First-principles data

Ir5Ni3 in Cmmm | r2SCAN meta-GGA | calculated E_gap 0.00 eV
alpha-PbO2 in Pbcn, +0.8% uniaxial strain along [001] | optPBE-vdW | calculated E_gap 0.00 eV [experimental value: unstrained PbO2 (β, P42/mnm): optical gap = 1.7 eV]
orthorhombic Mg3YTe4 in Cmmm, +1% biaxial strain in the (001) plane | DFT (PBEsol) | calculated E_gap 0.00 eV
tetragonal PbGe3 in P-4m2, on the lattice of SnGe3 | r2SCAN meta-GGA | calculated E_gap 0.00 eV
monoclinic C28H20F4N6 in P21/m, at 3 GPa | HSE06+D3(BJ) | calculated E_gap 0.24 eV [experimental value: C28H20F4N6 (P21/m) at ambient pressure: optical gap = 0.81 eV (optical charge-transfer band)]
rhombohedral KBe2BO3H2 in R32, on the lattice of KBe2BO3F2 | HSE06@PBE | calculated E_gap 5.99 eV
orthorhombic Ga4As3Bi in Amm2, Amm2 order | mTASK | calculated E_gap 0.00 eV
beta-HgS in F-43m, -0.75% biaxial strain in the (001) plane | r2SCAN meta-GGA | calculated E_gap 0.00 eV [experimental value: HgS (F-43m): optical gap = 0.54 eV (film, absorption edge from transmission and reflection)]
tetragonal PuSe2 in P4/nmm, +1% biaxial strain in the (001) plane | DFT-LDA | calculated E_gap 0.00 eV
Rh2CuAl3 in P4/mmm | HSE06 hybrid DFT | calculated E_gap 0.00 eV
La4Ag2InGa in R-3m | HSE06 hybrid DFT | calculated E_gap 0.00 eV
delta-GaSe in P63mc, +1.2% uniaxial strain along [1-100] | HSE06+D3 | calculated E_gap 1.80 eV [experimental value: GaSe (P63mc): band gap = 2.3 eV (film, 3 layers, 77 K, scanning tunnelling spectroscopy)]
C7H13ClN2O5 in P21/c, +1.2% shear strain between [001] and [010] | PBE0 (remark: doubtful: the cell may not be fully relaxed) | calculated E_gap 6.93 eV
UNi2 in Cmcm | HSE06 hybrid DFT | calculated E_gap 0.00 eV [experimental value: UNi2 (hexagonal Laves, P63/mmc): band gap = 0 eV (a metal, no gap)]
rhombohedral ordered HfS1.5Se0.5 in R3m, on the lattice of Mo2S3Se | r2SCAN+D3(BJ) | calculated E_gap 0.00 eV
orthorhombic MgGa2O4 in Cmce | HSE06 hybrid DFT | calculated E_gap 3.77 eV
SnSeTe, sheet, +2% biaxial strain in its plane | r2SCAN+rVV10 | calculated E_gap 0.18 eV
tetragonal GaBN2 in P-4m2, +2% uniaxial strain along [110] | DFT (PBEsol) | calculated E_gap 2.91 eV
monoclinic Hf2TaW6 in C2/m, on the lattice of Ti2TaW6 | MS2 | calculated E_gap 0.00 eV
orthorhombic BaAu2GeS2Se2 in P21212, on the lattice of SrAu2GeS2Se2 | r2SCAN meta-GGA | calculated E_gap 1.28 eV
Ca2CdPBi in Cmc21, -2.25% uniaxial strain along [100], other dimensions held | r2SCANh | calculated E_gap 0.89 eV
monoclinic MoAu5 in P2/m, +0.8% biaxial strain in the (001) plane | HISS | calculated E_gap 0.00 eV
trigonal Ir7RhNi2 in P3m1 | mBEEF | calculated E_gap 0.00 eV
CrRh in Pmma, +5.4% shear strain between [010] and [001] | OFR2 | calculated E_gap 0.00 eV